DFT results

formula  space group  system  method  remark  result  experimental value
AlCu$_2$Ni  F$\bar{4}$3m  pressurized to 3 GPa  WC  -  D(E) averaged from about 0.2 eV below to about 0.2 eV above E$_F$ 0.392 states/eV per atom; average Fermi velocity 8.200 10⁵ m/s  -
Ti4CN3  Cmmm  -  PBEsol  -  D(E) averaged from about 0.2 eV below to about 0.2 eV above E$_F$ 0.356 states/eV per atom  -
S$_7$SeZn$_8$  P3m1  pressurized to 20 GPa  HSE06@PBE  -  calculated band-gap energy 3.35 eV  -
cementite-type tricobalt carbide  -  -  PBEsol  -  D(E) averaged from about 0.4 eV below to about 0.4 eV above E$_F$ 1.116 states/eV per atom; spin polarization around the Fermi energy -47.73 %; max. atomic spin moment m$_s$ 0.987 μ_B  -
BiInNb$_2$S$_4$Se$_4$  -  two-dimensional (2D) nanosheet  PBE  -  calculated band-gap energy 0.42 eV  -
CuO  P42/mmc  +3% shear strain between [110] and [001]  MACE-MPA-0 (machine-learned potential)  without LO-TO splitting  maximum zone-center phonon frequency (no LO-TO splitting) 459 cm⁻¹  unstrained CuO (monoclinic (tenorite), C2/c): highest zone-centre phonon = 625 cm⁻¹ (powder, 300 K, Raman spectroscopy)
Ge$_3$O$_8$Si  P2/m  under biaxial strain of +2% in the (100) plane  r²SCAN  -  unit-cell edge length a 4.266 Å; unit-cell edge length b 2.883 Å; unit-cell parameter c 8.902 Å; ρ$_{calc}$ 5.671 g/cm³; avg. NN distance r$_{NN}$ 1.850 Å; smallest first-neighbour distance of silicon 1.787 Å  -
Mn$_3$Ru$_3$Sn$_2$  P4mm  with the lattice vectors of Mn$_3$Co$_3$Sn$_2$  PBEsol  -  avg. NN distance r$_{NN}$ 2.576 Å; ⟨d$_{NN}$⟩ (Ru site, 12-fold coordination) 2.677 Å  -
NiO$_9$P$_3$Rb  P$\bar{6}$c2  -  r²SCAN  -  magnetic moment per atom 0.00 μB/atom  -
γ-CuBr  F-43m  -  r²SCAN  -  cell volume per atom 22.6 Å³/atom  volume = 23.09 Å³/atom (diffraction)
C$_2$LaZn$_3$  P6/mmm  -  PET-OMat-S (machine-learned potential)  -  Hill shear modulus 45.00 GPa; modulus of elasticity (Hill average) 118.7 GPa; second-order elastic constant C$_{11}$ 174.5 GPa; second-order elastic constant C$_{12}$ 90.19 GPa; second-order elastic constant C$_{13}$ 56.11 GPa; second-order elastic constant C$_{33}$ 231.2 GPa  -
HgPbS$_2$  R$\bar{3}$m  -  SevenNet-l3i5 (machine-learned potential)  -  formation energy from the elements -0.25 eV atom⁻¹  -
AuInPtSn  F$\bar{4}$3m  -  LAK  -  calculated band-gap energy 0.00 eV  -
Ti3ZrSi4  Pmmm  -  PET-OMAD-S (machine-learned potential)  -  Hill shear modulus 41.19 GPa; modulus of elasticity (Hill average) 111.5 GPa  -
MgMn$_2$O$_5$Sr  Pmmm  -  PBEsol  not the ground state; doubtful  spin polarization around the Fermi energy 19.76 %  -
Hf$_2$N$_3$Nb$_2$  R3m  -  PET-OMat-S (machine-learned potential)  -  bulk modulus K 222 GPa  -
tantalum diselenide (TaSe$_2$)  -  two-dimensional (2D) nanosheet, uniaxial ε = +3% along the shortest lattice translation  WC  -  D(E) averaged from about 0.2 eV below to about 0.2 eV above E$_F$ 0.779 states/eV per atom  -
HgTe$_2$Zn  P3m1  -  PBEsol  -  wavenumber of the lowest-lying optical phonon at the Brillouin zone centre (negative if imaginary) 22.09 cm⁻¹  -
CuMnO$_2$  P$\bar{1}$  ε_[001] = +1.5%, uniaxial  SevenNet-0 (machine-learned potential)  -  cell volume per atom 12.2 Å³/atom  unstrained CuMnO2 (C2/m): volume = 11.38 Å³/atom (diffraction)
F$_6$MnTlV  P321  -  r²SCAN  -  max. atomic spin moment m$_s$ 4.620 μ_B  -
Ca$_2$GaSi  Amm2  -  rev-vdW-DF2  -  cell volume per atom 25.0 Å³/atom  -
zirconium disilicide (ZrSi$_2$)  Fddd  under biaxial strain of +3% in the (001) plane  PW91  -  calculated band-gap energy 0.00 eV  unstrained ZrSi2 (phase not stated): band gap = 0 eV (metallic, no gap)
As4S4TeSe  Imm2  -3% uniaxial strain along [100]  r²SCAN+D3(BJ)  -  calculated band-gap energy 1.55 eV  -
CdSSeZn  P3m1  under biaxial strain of +2% in the (0001) plane  Stillinger-Weber (force field)  without LO-TO splitting  maximum zone-center phonon frequency (no LO-TO splitting) 411 cm⁻¹  -
Ba$_2$O$_6$ScTa  Amm2  ε_[010] = -0.5%, uniaxial  PET-MAD-S 1.6 (machine-learned potential)  -  cell volume per atom 14.0 Å³/atom  -
ZrTi3Te4P2  -  sheet, +4.5% biaxial strain in its plane  PBEsol  -  avg. NN distance r$_{NN}$ 2.638 Å; thickness excluding van der Waals radii 6.190 Å; smallest first-neighbour distance of titanium 2.490 Å; maximum first-shell bond length around titanium 2.824 Å  -
Co$_4$Fe$_2$MnNi$_5$  Pmm2  +1.6% biaxial strain in (001), no Poisson relaxation  PBE  -  avg. NN distance r$_{NN}$ 2.515 Å; smallest first-neighbour distance of nickel 2.505 Å; maximum first-shell bond length around nickel 2.563 Å  -
N$_2$TaTi  R$\bar{3}$m  -  PBE  -  ρ$_{calc}$ 10.45 g/cm³; avg. NN distance r$_{NN}$ 2.157 Å; unit-cell edge length a 3.061 Å; unit-cell parameter c 15.09 Å; ⟨d$_{NN}$⟩ (Ta site, 6-fold coordination) 2.193 Å  -
Pb3Si3N8  R3  -  PBEsol  -  formation energy from the elements 0.15 eV atom⁻¹  -
MoN$_2$W  P6$_3$/mmc  -  r²SCAN  -  formation energy from the elements -0.38 eV atom⁻¹  -
C$_3$Ge$_2$Si$_4$Zr  P3m1  -  PBE  -  D(E) averaged from about 0.2 eV below to about 0.2 eV above E$_F$ 0.268 states/eV per atom  -
Nd3Co4Ga4  I-43m  -  PBE  -  formation energy from the elements -0.43 eV atom⁻¹  -